Formula	Symmetry	Case	experimental value	Method	Atomic volume [A^3/atom]
TaSSe	P-6m2	at 1 GPa	-	PBE+D3(BJ)	19.7
In2Ga2NAs3	Pm	-0.5% biaxial strain in the (100) plane	-	PET-MAD-S 1.6 (machine-learned potential)	21.8
InAlTe2	R-3m	-2.4% uniaxial strain along [11-20]	-	GGA-PBEsol	27.8
rhombohedral Li2BiSbO6	R3, no. 146	-	-	PET-OMAD-S (machine-learned potential)	11.9
wurtzite CdS	-	-	volume = 25.12 Å³/atom (diffraction)	DFT-LDA	24.0
trigonal NiZnSn2	P-3m1, no. 164	-1% equibiaxial strain in (0001)	-	SevenNet-l3i5 (machine-learned potential)	19.7
tetragonal PbSrTa2O6	P4/mmm, no. 123	-0.75% equibiaxial strain in (110)	-	r²SCAN	13.1
hexagonal Rb5NaSe3	P-62m, no. 189	-	-	PET-OMAD-S (machine-learned potential)	40.1